Calculated properties

According to DFT (r2SCAN), BaAgGaF6 (space group P312) has a heat of formation of -2.95 eV atom⁻¹. According to r2SCAN+U, beta-lithium ferrophosphate has a heat of formation of -2.35 eV atom⁻¹. In experiments on LiFePO4 (Pnma), the formation enthalpy is -1616 kJ/mol (high-temperature drop calorimetry). According to r2SCAN+rVV10, Tl3NbSe4 (space group I-43m, cubic) has a heat of formation of -0.68 eV atom⁻¹. According to r2SCAN+U, KTl2MoF6 (space group Fm-3m, cubic) has a heat of formation of -2.52 eV atom⁻¹. At the DFT (r2SCAN) level, CeTi2O6 (space group C2/c, monoclinic) shows a heat of formation of -3.42 eV atom⁻¹. In experiments on CeTi2O6 (C2/m), the formation enthalpy is -2949 kJ/mol (298 K, oxide melt drop solution calorimetry). According to r2SCAN+rVV10, CdInPSe (space group R3m, rhombohedral) has a heat of formation of -0.52 eV atom⁻¹. At the DFT (r2SCAN) level, BaMg2FeH8 (space group P-3m1) shows a heat of formation of -0.44 eV atom⁻¹. According to DFT (r2SCAN), Sr2InF7 (space group P21/c) has a heat of formation of -3.70 eV atom⁻¹. According to r2SCAN+U, CsV(SO4)2 (space group P-3, trigonal) has a heat of formation of -1.99 eV atom⁻¹. At the DFT (r2SCAN) level, Ba3Fe2O5Te (space group P4/mmm) shows a heat of formation of -2.27 eV atom⁻¹. According to DFT (r2SCAN), Chevrel-phase Mo3Te4 has a heat of formation of -0.30 eV atom⁻¹. At the DFT (r2SCAN) level, Sr2RuO5 (space group Pnma, orthorhombic) shows a heat of formation of -2.16 eV atom⁻¹.